According to MACE-MPA-0 (machine-learned potential), ordered Sn0.5Ge0.5S (space group #8) (remark: without LO-TO splitting) has a maximum zone-center phonon frequency (no LO-TO splitting) of 245 1/cm.
At the MACE-MPA-0 (machine-learned potential) level, MgTaReZn (space group #216) (remark: without LO-TO splitting) shows a maximum zone-center phonon frequency (no LO-TO splitting) of 305 1/cm.
At the SevenNet-0 (machine-learned potential) level, BiGaO3 (space group I4/mcm) (remark: without LO-TO splitting) shows a maximum zone-center phonon frequency (no LO-TO splitting) of 672 1/cm.
According to MACE-MPA-0+D3(BJ) (machine-learned potential), aktashite (Cu6Hg3As4S12) ([0001] axis strained uniaxially by -1.5%) (remark: without LO-TO splitting) has a maximum zone-center phonon frequency (no LO-TO splitting) of 355 1/cm.
According to PBEsol, BaHfS3 (space group P4mm) (remark: without LO-TO splitting) has a maximum zone-center phonon frequency (no LO-TO splitting) of 346 1/cm.
According to LDA, ordered Sn0.25Si0.25Ge0.5 (space group #156) ((0001) in-plane biaxial strain of +3%) (remark: without LO-TO splitting) has a maximum zone-center phonon frequency (no LO-TO splitting) of 342 1/cm.
At the PBEsol level, zinc-blende BN ((111) in-plane biaxial strain of +1.5%) (remark: without LO-TO splitting) shows a maximum zone-center phonon frequency (no LO-TO splitting) of 1044 1/cm. Experiment gives unstrained BN (zinc blende (cubic), F-43m) a highest zone-centre phonon of 1056 cm⁻¹ (Raman scattering).
At the PBE level, BiGa2N3 (space group P3m1) (on the lattice of InGa2N3) (remark: without LO-TO splitting) shows a maximum zone-center phonon frequency (no LO-TO splitting) of 725 1/cm.
At the PBEsol level, ZrTiPd2Sn2 (space group #115) (remark: without LO-TO splitting) shows a maximum zone-center phonon frequency (no LO-TO splitting) of 227 1/cm.
According to LDA, TaPBr (space group #187) (remark: without LO-TO splitting) has a maximum zone-center phonon frequency (no LO-TO splitting) of 334 1/cm.
According to SevenNet-l3i5+D3(BJ) (machine-learned potential), In3ScO6 (space group #146) (remark: without LO-TO splitting) has a maximum zone-center phonon frequency (no LO-TO splitting) of 600 1/cm.
According to MACE-MPA-0 (machine-learned potential), FePd2PtNi4 (space group #99) (remark: without LO-TO splitting) has a maximum zone-center phonon frequency (no LO-TO splitting) of 243 1/cm.
According to LDA, Mg3CTe (space group Pm-3m) (remark: without LO-TO splitting) has a maximum zone-center phonon frequency (no LO-TO splitting) of 533 1/cm.
At the MACE-MPA-0 (machine-learned potential) level, WSiO4 (space group #109) (remark: without LO-TO splitting) shows a maximum zone-center phonon frequency (no LO-TO splitting) of 821 1/cm.
According to LDA, InGaAlN3 (space group P3m1) (remark: without LO-TO splitting) has a maximum zone-center phonon frequency (no LO-TO splitting) of 772 1/cm.
According to MACE-MPA-0+D3(BJ) (machine-learned potential), ordered In0.5Al0.5Sb (space group #115) (4 GPa) (remark: without LO-TO splitting) has a maximum zone-center phonon frequency (no LO-TO splitting) of 326 1/cm.
At the PW91 level, L10 PdZn (space group P4/mmm) (remark: without LO-TO splitting) shows a maximum zone-center phonon frequency (no LO-TO splitting) of 177 1/cm.
At the revPBE level, a free-standing 2D crystal of PtTe2 (ε_biax = +4% in plane) (remark: without LO-TO splitting) shows a maximum zone-center phonon frequency (no LO-TO splitting) of 163 1/cm.
At the PBEsol level, InAlO3 (space group R3m) (remark: without LO-TO splitting) shows a maximum zone-center phonon frequency (no LO-TO splitting) of 648 1/cm.
According to SevenNet-l3i5 (machine-learned potential), VNi3N (space group #221) (remark: without LO-TO splitting) has a maximum zone-center phonon frequency (no LO-TO splitting) of 376 1/cm.
According to PBE+D3(BJ), WMoS3Se (space group #8) (under +4.5% shear between [001] and [010]) (remark: without LO-TO splitting) has a maximum zone-center phonon frequency (no LO-TO splitting) of 438 1/cm.
At the GFN1-xTB (tight binding) level, a free-standing 2D crystal of MoSe2 (uniaxially strained in-plane by +2.4%, normal to a shortest lattice vector) (remark: without LO-TO splitting) shows a maximum zone-center phonon frequency (no LO-TO splitting) of 299 1/cm.
At the PBEsol level, SrCd2As2 (space group P-3m1) (+3% uniaxial strain along [1-100], other dimensions held) (remark: without LO-TO splitting) shows a maximum zone-center phonon frequency (no LO-TO splitting) of 162 1/cm.
At the rVV10 level, WTe2 (space group #160) (remark: without LO-TO splitting) shows a maximum zone-center phonon frequency (no LO-TO splitting) of 226 1/cm.
According to LDA, ordered Ga0.5In0.5Sb (space group #156) (remark: without LO-TO splitting) has a maximum zone-center phonon frequency (no LO-TO splitting) of 213 1/cm.
According to RPBE, t-ZrO2 ([001] axis strained uniaxially by -2.4%) (remark: without LO-TO splitting) has a maximum zone-center phonon frequency (no LO-TO splitting) of 626 1/cm. As measured, unstrained ZrO2 (tetragonal, P42/nmc) has a highest zone-centre phonon of 648 cm⁻¹ (powder, Raman spectroscopy).
According to MACE-MPA-0 (machine-learned potential), AuCr2RuO4 (space group #12) (remark: not the ground state; without LO-TO splitting) has a maximum zone-center phonon frequency (no LO-TO splitting) of 617 1/cm.
According to PBE, CsCl-type RuSi (space group #221) (remark: without LO-TO splitting) has a maximum zone-center phonon frequency (no LO-TO splitting) of 224 1/cm.
At the AM05 level, MgSc2C2 (space group #187) ((0001) in-plane biaxial strain of +0.5%) (remark: without LO-TO splitting) shows a maximum zone-center phonon frequency (no LO-TO splitting) of 584 1/cm.
According to MACE-MPA-0 (machine-learned potential), SiGe (space group Pmma) (+2.4% biaxial strain in the (100) plane, other dimensions held) (remark: without LO-TO splitting) has a maximum zone-center phonon frequency (no LO-TO splitting) of 386 1/cm. In experiments on Si0.5Ge0.5 (diamond-type random alloy, Fd-3m), the highest zone-centre phonon is 490 cm⁻¹ (film, 300 K, Raman scattering).
According to PBE+D3(BJ), Al2Se2ClBr (space group Pmm2) (remark: without LO-TO splitting) has a maximum zone-center phonon frequency (no LO-TO splitting) of 385 1/cm.
At the PET-OMat-S (machine-learned potential) level, HfCr4C5 (space group #166) (remark: without LO-TO splitting) shows a maximum zone-center phonon frequency (no LO-TO splitting) of 668 1/cm.